Al₂B₃N₃P₂ (Cm) was studied in r2SCAN, where its lattice constant a equals 9.781 Å, its lattice constant b equals 3.070 Å, its lattice constant c equals 7.540 Å, its density equals 3.126 g/cm³, its mean distance to the nearest neighbour equals 1.713 Å and its β of the conventional cell equals 116.7 °.
Within PBEsol, Au (Fm3̄m) is found to have a volume of 17.0 Å³/atom. In experiments on it, the volume is 16.88 Å³/atom (293 K, diffraction).
MoNbN₂ (P3̄m1) was studied in LDA, where its density of states within about 0.2 eV of the Fermi level equals 0.394 states/eV per atom and its mean Fermi velocity equals 6.087 10⁵ m/s.
TiCr₄CN₄ (P3m1) was studied in SevenNet-l3i5 (machine-learned potential), where its elastic constant C44 equals 111.8 GPa, its Poisson's ratio (Hill average) equals 0.315, its longitudinal speed of sound in a polycrystal equals 9.225 km/s, its transverse speed of sound in a polycrystal equals 4.798 km/s and its elastic Debye temperature equals 780.2 K.
Mn₃SnO₇ (P2₁/m) was studied in PBE+U, where its volume equals 11.4 Å³/atom.
Within PBE+U, Fe₉GdGe₂ (I4₁/amd) is found to have a magnetic moment of 0.97 μB/atom.
MgNiO2 (R-3m) (-2.4% biaxial strain in the (0001) plane) was studied in PW91 (remark: doubtful), where its hole mass (harmonic mean over directions) equals 5.643 m_e.
Within PET-OMat-S (machine-learned potential), L11 PtAg (R-3m) is found to have a formation energy of -0.06 eV/atom.
An atomically thin sheet of SnSeTe (+2.4% biaxial strain in its plane) was studied in PBEsol (remark: doubtful), where its work function equals 5.20 eV.
ScHS2 (Cmc21) (+0.5% biaxial strain in the (010) plane) was studied in PBE+D3(BJ), where its volume equals 19.0 Å³/atom.
Within HSE06@PBE, wurtzite MgO (+3.38% shear strain between [1-100] and [11-20]) is found to have a theoretical band gap of 5.07 eV. In the lab, unstrained MgO (Fm-3m) shows a band gap of 7.8 eV.
Within PBE, cubic diamond (C) is found to have an electron effective mass of 0.40 m_e. In the lab, it shows an electron mass of 0.386 m_e (diamond, single crystal, conductivity, time-resolved cyclotron resonance).
Within PBEsol, Hf₂SnBaO₆ (Pmm2) is found to have a formation energy of -3.06 eV/atom.
Within PET-OMAD-S (machine-learned potential), ordered Hf₀.₅Zr₀.₂₅Ti₀.₂₅N (Cm) (+3% biaxial strain in the (010) plane) is found to have an energy relative to the unstrained cell of 27.35 meV/atom and a mean in-plane stress, positive in tension of 12.96 GPa.
Within SevenNet-0 (machine-learned potential), Sc6GaN7 (C2/m) is found to have a shear modulus (Hill average) of 108.4 GPa and a Young's modulus (Hill average) of 275.5 GPa.
cuprite-type Ag₂O (+1.6% biaxial strain in the (001) plane, other dimensions held) was studied in LDA, where its energy relative to the unstrained cell equals 5.200 meV/atom and its mean in-plane stress, positive in tension equals 2.957 GPa.
ordered Mg₀.₅Cd₀.₂₅Hg₀.₂₅Te (Cm) (-1.5% biaxial strain in the (001) plane) was studied in HSE06@PBE, where its theoretical band gap equals 1.79 eV.
ordered Sn₀.₅Ge₀.₅S₀.₅Se₀.₅ (P2₁/m) (-1.5% biaxial strain in the (001) plane) was studied in HSE06@PBE, where its theoretical band gap equals 0.68 eV.
Within PBEsol, ordered AlP₀.₅As₀.₅ (P4̄m2) is found to have a volume of 21.6 Å³/atom.
ordered Ta₀.₂₅Nb₀.₇₅P (C2) (+3% biaxial strain in the (001) plane) was studied in PBEsol, where its lattice constant a equals 4.834 Å, its lattice constant b equals 11.62 Å, its lattice constant c equals 4.636 Å, its density equals 7.443 g/cm³, its mean distance to the nearest neighbour equals 2.513 Å and its shortest distance from Nb to its first shell of neighbours equals 2.513 Å.
Within rev-vdW-DF2, WS₂ (Pa3̄) is found to have a density of states within about 0.4 eV of the Fermi level of 1.035 states/eV per atom, a shear modulus (Hill average) of 59.80 GPa, a Young's modulus (Hill average) of 158.8 GPa, an energy relative to the R3m structure of 654.1 meV/atom, a Poisson's ratio (Hill average) of 0.328 and a longitudinal speed of sound in a polycrystal of 5.396 km/s. Experimentally, WS2 (P63/mmc) has a Young's modulus of 302.4 GPa (monolayer).
Within PET-MAD-S 1.6+D3(BJ) (machine-learned potential), 1T-SnSSe is found to have a volume of 24.4 Å³/atom.
ordered Hf₀.₅Ti₀.₅NbN₂ (P2/m) was studied in LAK, where its volume equals 10.9 Å³/atom.
AlFeLa₂O₆ (P4/mmm) (at 10 GPa) was studied in PBE, where its density of states within about 0.2 eV of the Fermi level equals 0.248 states/eV per atom and its spin polarisation near the Fermi level equals -57.63 %.
Ti₂LaKO₆ (Amm2) (at 8 GPa) was studied in GW (G0W0 from PBE), where its theoretical smallest direct gap equals 3.592 eV.
ordered ZrS₁.₅Te₀.₅ (R3̄m) was studied in PBE, where its formation energy equals -1.52 eV/atom.
ordered Zr₀.₂₅Hf₀.₇₅Si (Pm) (at 2 GPa) was studied in LDA, where its lattice constant a equals 5.171 Å, its lattice constant b equals 3.720 Å, its lattice constant c equals 6.785 Å, its density equals 9.403 g/cm³, its mean distance to the nearest neighbour equals 2.547 Å and its mean distance from the Hf site to its 7 nearest neighbours equals 2.712 Å.
Ni₃Pd₂CoFe₂ (C2/m) was studied in EAM (force field), where its lowest optical phonon at the zone centre (negative if imaginary) equals 74.47 cm⁻¹.
CuGaRbAs₂ (P4̄m2) was studied in LDA (remark: doubtful), where its density of states within about 0.2 eV of the Fermi level equals 0.204 states/eV per atom.
ordered Sn₀.₂₅Ge₀.₇₅ (P3̄m1) (-1.6% biaxial strain in the (0001) plane) was studied in GFN1-xTB (tight binding) (remark: without LO-TO splitting), where its highest zone-center phonon equals 247 cm-1.
monoclinic MnSb2S4 (C2/m) was studied in r2SCAN+rVV10, where its volume equals 23.5 Å³/atom. In the lab, MnSb2S4 (Pnma) shows a volume of 22.45 Å³/atom (diffraction).
Within Stillinger-Weber (force field), a sheet of MoTe2 (+1% biaxial strain in its plane) is found to have an energy relative to the unstrained cell of 2.391 meV/atom and a mean in-plane stress, positive in tension of 1.018 N/m.